With BEEF-vdW, we obtain for NiIr2 (space group Immm) a net magnetic moment of 0.0 μB per atom.
With r²SCAN+D4, we obtain for Ho2Te5 (space group Cmcm) a formation energy of -1.2 eV per atom.
Calculations on lithium barium molybdenum nitride (LiBa4Mo2N7) (space group P2/c, #13) with DFT-r2SCAN yield a calculated band gap of 2.2 eV.
With r²SCAN+U with 0 eV on Cr and 0 eV on W, we obtain for the (110) surface of inverse trirutile Cr2WO6 (space group P42/mnm) (on: cation, u: Cr 0 W 0) (remark: with the H2O and NH3 split) an adsorption energy of H2O on a metal or metalloid ion less that of NH3 of -0.35 eV.
Calculations on a Mg interstitial defect in Bi2Te3 (bismuth(III) telluride) (space group C2/m, #12) with a hydrogen-like model (on r²SCAN+rVV10's band mass) (remark: a hydrogen-like estimate) yield a defect's donor level, below the conduction-band bottom of 0.00 eV and a defect's deepest level, from the nearer band edge of 0.00 eV.
With DFT-r2SCAN, we obtain for vanadium telluride (V5Te4) (space group C2/m, #12) a volume of 22 Å³ per atom.
Calculations on barium lutetium copper sulfide (BaLuCuS3) (space group Cmcm, #63) with TASK yield a calculated band gap of 2.0 eV.
With r²SCAN+rVV10, we obtain for ordered In1.5Al0.5O3 (space group R-3, #148) a formation energy of -2.3 eV per atom.
Calculations on ScIn2S4 (space group R-3m) with r²SCAN+rVV10 yield a density of 3.98 g/cm³, an energy above competing phases of 133 meV/atom, a cohesive energy of 4.25 eV/atom and a states at Fermi level of 0.48 per eV per atom.
With r²SCAN+D4, we obtain for molybdenite (molybdenum(IV) sulfide) (space group P6_3/mmc, #194) a volume of 18 Å³ per atom. Measurements on MoS2 (P63/mmc) find a volume of 17.86 Å³/atom (diffraction).
With DFT-r2SCAN, we obtain for the (114) surface of CeRuAl (space group Pnma) a surface energy of 1.2 J/m².
With DFT-r2SCAN, we obtain for a (001)-oriented surface of Zr-Cd compound ZrCd (space group P4/nmm, #129) a surface energy of 0.9 J/m².